Simulation summary

## CuInBrI3 (space group P1, No. 1), I-site Te (Te_I) (site 3 of 3), 1 in 15
r²SCAN+D4 results
cell spin magnetic moment: 1 μB
maximum local spin moment: 0.332 μB

## 1T-niobium(IV) telluride
rVV10 results
mean atomic volume: 28.0 A^3/atom
expt.: NbTe2 (C2/m): volume = 26.20 Å³/atom (diffraction)

## HoB12 (space group Fm-3m), (001) surface, 7.4 Å film
DFT (PBEsol) results
workfunction: 5.19 eV
expt.: HoB12 (phase not stated): work function = 4.43 eV (compact sample, effective value at 1900 K, thermionic emission)

## Cu15In4 (space group P4/mmm, No. 123)
DFT (PBEsol) results
E_f: 0.08 eV atom⁻¹